Computed values

1. AsTeI (space group P6₃mc): vdW-DF3-opt2 enthalpy of formation -0.12 eV atom⁻¹
2. Li3IrF6 (space group R3), interstitial H: r²SCAN, against HSE06's band edges H_i donor level below the CBM 2.82 eV, energy of the defect's acceptor level (E_VBM = 0) 2.05 eV, depth of the deepest CTL from the closest band edge 2.05 eV
3. LaIr (space group Fm3̄m), (100) surface: GGA-PBE (remark: perhaps lowered by a distortion) surface energy per unit area 0.63 J/m^2
4. GaP subjected to +0.6% strain with Mg impurities at a density of 1×10¹³ cm⁻³: effective-mass theory with HSE06 parameters root-mean-square radius 2.55 nm
5. LuInO₃ (space group R3̄): GGA-PBEsol calculated electronic band gap 2.63 eV
6. KCoO2 (space group R-3m): r²SCAN+rVV10 magnetic moment 0.00 μ_B/atom
7. RbMgF₃ (space group P6₃/mmc): r2SCAN meta-GGA mean atomic volume 15.9 Å3/atom
8. WSe₂ (space group P6̄2c): optB86b-vdW density 8.79 g/cm^3, E_hull (compound itself excluded from the hull) 14 meV atom⁻¹; vs observed: WSe2 (hexagonal, P63/mmc): density = 9 g/cm³
9. CdAl₂O(BO₃)₂ (space group R32): HSE06 hybrid DFT calculated smallest valence-to-conduction band separation at the same k-point 5.48 eV
10. fourfold-coordinated vacancy adjacent to one La dopant in polar HfO₂ at Δμ(O) = −2 eV: HSE06 hybrid DFT E_relax for the first trapped electron 1.31 eV, optical ionisation energy of the first captured electron 3.46 eV, correlation energy U of the defect center 0.356 eV
11. FeCoAs2 (space group P21/m): r2SCAN meta-GGA calculated electronic band gap 0.00 eV
12. HfCl₂F₂ (space group I4/mmm): r²SCAN+rVV10 mean atomic volume 23.8 Å3/atom
13. solid solution of 40 mol% AlP in GaP, Be-doped at a level of 10^18.3 cm⁻³, grown under hydrogen (10^−1 bar, 1000 °C, anion share 0.5) and thermally annealed at 550 °C: HSE (33% exact exchange) defect energies in mass action log₁₀ of the hole density in cm⁻³ 18.12, log₁₀ of the concentration of compensating charges in cm⁻³ 15.86
14. Cs₂Ag₂SnS₄ (space group P2/c): r2SCAN meta-GGA density 4.69 g/cm^3, E_hull (compound itself excluded from the hull) -16 meV atom⁻¹, cohesive energy E_c 3.29 eV atom⁻¹; vs observed: Cs2Ag2SnS4 (orthorhombic): density = 4.796 g/cm³ (calculated from X-ray cell)
15. Ho₂IrPt (space group P4/mmm): r2SCAN meta-GGA (remark: 4f moments left out; the magnetic order is undecided) magnetic moment 0.00 μ_B/atom
16. Lu₃CoGa₅ (space group P6̄2m), Hᵢ defect: r2SCAN meta-GGA E_bind (single H interstitial) 0.19 eV, ΔV on adding one H atom 1.2 Å^3, change in total magnetization of the cell upon insertion of one H atom 0.00 μB
17. La₂CI₂ (space group R3̄m): r²SCAN+rVV10 magnetic moment 0.00 μ_B/atom
18. WC/HfO₂ (2.8 nm)/SiO₂ (0.4 nm) with 1 N in the oxygen plane and 3 Pt in the contact plane: our DFT code (LDA) threshold voltage V_th 0.623 V, log₁₀ of the gate dielectric leakage -8.82 A/cm², channel sheet carrier density 1.21 10¹²/cm², effective work function φ_eff 4.83 eV, ideal work of adhesion 4.27 J/m^2
19. SnS grown in a hydrogen ambient (10^−4 bar, 350 °C, anion share 1) with Na at a doping level of 10^18.1 cm⁻³ and given a post-growth anneal at 350 °C: VASP (PBEsol with hybrid band edges) (remark: hydrogen from H2 or its compound with the anion, whichever gives it the lower chemical potential; an upper limit) log₁₀ of the concentration of compensating charges in cm⁻³ 12
20. TlBiO₂ (space group P2/c): r2SCAN meta-GGA magnetic moment 0.00 μ_B/atom
21. Cs₂Cd₂O₃ (space group P2₁/m): r²SCAN+rVV10 magnetic moment 0.00 μ_B/atom
22. silver (100) with two NiO layers plus a top NiO layer under 2% tension: VASP (PBE+U) Φ 3.59 eV, ordering energy 54.3 meV, ideal work of adhesion 0.481 J/m^2
23. Hg₂CdCl₆ (space group P3̄1m), (101̄0) surface: r²SCAN+rVV10 surface energy per unit area 0.25 J/m^2
24. ZrSnW2S6 (space group P63/m): r2SCAN meta-GGA enthalpy of formation -0.97 eV atom⁻¹
25. PbBiReO₇ (space group P3̄): r²SCAN+rVV10 magnetic moment 0.00 μ_B/atom
26. LaPd3B (space group Pm-3m): r²SCAN+rVV10 enthalpy of formation -0.55 eV atom⁻¹
27. ZnMo2O7 (space group P21): r2SCAN meta-GGA density 3.62 g/cm^3, cohesive energy E_c 5.23 eV atom⁻¹
28. La₂YGaO₆ (space group Cmc2₁): r2SCAN meta-GGA enthalpy of formation -3.37 eV atom⁻¹
29. LuTaO₄ (space group I4₁/a): r²SCAN, of the electrons alone, at long wavelengths index of refraction 2.090, birefringence Δn 0.059
30. BaTh₃Cu₂Ge₄ (space group R3̄m): r2SCAN meta-GGA enthalpy of formation -0.73 eV atom⁻¹
31. Cs₃MgH₅ (space group P4/mmm): r2SCAN meta-GGA mean atomic volume 22.3 Å3/atom; vs observed: Cs3MgH5 (I4/mcm): volume = 24.90 Å³/atom (diffraction)
32. TlAlF₄ (space group I4/mcm): HSE06 hybrid DFT calculated smallest valence-to-conduction band separation at the same k-point 5.41 eV